Computed values

Q: What does DFT-r2SCAN give for Ni<sub>2</sub>Ge (C2/c, No. 15)?
A: The volume per atom is 12.0 Å³/atom.

Q: What does r2SCAN+rVV10 give for TcAs2 (Im-3m)?
A: The volume per atom is 16.3 Å³/atom.

Task: estimate the DFT-r2SCAN result for KLi<sub>5</sub>Nb<sub>6</sub>O<sub>12</sub> (R-3m, No. 166).
Answer: volume per atom 10.0 Å³/atom

Task: estimate the r2SCAN+rVV10 result for GdCuMg<sub>7</sub>Hg<sub>23</sub>Te<sub>32</sub> (Cm, No. 8).
Answer: volume per atom 34.3 Å³/atom

Q: What does DFT-r2SCAN give for La<sub>3</sub>TaSeS<sub>6</sub> (P6<sub>3</sub>, No. 173)?
A: The volume per atom is 25.9 Å³/atom.

Task: estimate the DFT-r2SCAN result for Ta<sub>3</sub>Co<sub>2</sub>Pd<sub>2</sub> (I4/mmm, No. 139) (without spin polarization).
Answer: volume per atom 14.6 Å³/atom

Q: What does DFT-HSE06 give for Ag4Au2Ga3Al3O12 (C2/m)?
A: The volume per atom is 11.6 Å³/atom.

Q: What does DFT-r2SCAN give for La<sub>2</sub>SnF<sub>8</sub> (R-3m, No. 166)?
A: The volume per atom is 14.6 Å³/atom.

Task: estimate the DFT-r2SCAN result for Hg4Hf5N4 (P63/mmc).
Answer: volume per atom 15.5 Å³/atom

Task: estimate the DFT-r2SCAN result for rhombohedral Ir<sub>3</sub>Te<sub>8</sub>.
Answer: volume per atom 25.0 Å³/atom

Q: What does r2SCAN+rVV10 give for TlYMgS<sub>3</sub> (Cmcm, No. 63)?
A: The volume per atom is 25.0 Å³/atom.

Q: What does revTPSS give for Ta<sub>2</sub>Ru<sub>8</sub>Al<sub>7</sub>Ge (Amm2, No. 38)?
A: The volume per atom is 13.9 Å³/atom.

Q: What does r2SCAN+rVV10 give for Hf2AlN MAX phase (P63/mmc)?
A: The volume per atom is 15.5 Å³/atom.

Task: estimate the HSE06+D3 result for K2NaGaAs2 (Ibam).
Answer: volume per atom 25.3 Å³/atom
In experiments on K2NaGaAs2 (Ibam), the volume is 27.31 Å³/atom (diffraction).

Task: estimate the DFT-r2SCAN result for Ti<sub>13</sub>O<sub>15</sub> (Pm-3n, No. 223).
Answer: volume per atom 10.1 Å³/atom

Task: estimate the DFT-r2SCAN result for Co<sub>3</sub>B (Pnma, No. 62).
Answer: volume per atom 9.2 Å³/atom
In the lab, Co3B (Pnma) shows a volume of 9.54 Å³/atom (diffraction).

Task: estimate the DFT-r2SCAN result for MgHf3Zn2Al18 (Pmm2).
Answer: volume per atom 16.4 Å³/atom

Q: What does DFT-r2SCAN give for K<sub>4</sub>Ba<sub>4</sub>Bi<sub>4</sub>HfSn<sub>3</sub>O<sub>24</sub> (I4mm, No. 107)?
A: The volume per atom is 14.4 Å³/atom.

Task: estimate the r2SCAN+rVV10 result for ZnN4H8Cl2 (C2/m).
Answer: volume per atom 9.2 Å³/atom
In the lab, it shows a volume of 9.44 Å³/atom (diffraction).

Q: What does DFT-PBEsol give for CaGaAlSi (P-3m1, No. 164)?
A: The volume per atom is 21.2 Å³/atom.

Q: What does r2SCAN+rVV10 give for DyY<sub>3</sub>S<sub>6</sub> (P2<sub>1</sub>/m, No. 11)?
A: The volume per atom is 22.9 Å³/atom.

Q: What does DFT-r2SCAN give for Ba<sub>24</sub>Rh(BO<sub>3</sub>)<sub>8</sub>P<sub>7</sub> (P-3m1, No. 164)?
A: The volume per atom is 22.3 Å³/atom.

Q: What does DFT-r2SCAN give for Nb<sub>4</sub>N<sub>5</sub> (P-3m1, No. 164)?
A: The volume per atom is 10.5 Å³/atom.
When Nb4N5 (I4/m) is measured, the volume is 11.28 Å³/atom (diffraction).

Task: estimate the DFT-r2SCAN result for Li5Ta6Se12 (Pnnm).
Answer: volume per atom 18.8 Å³/atom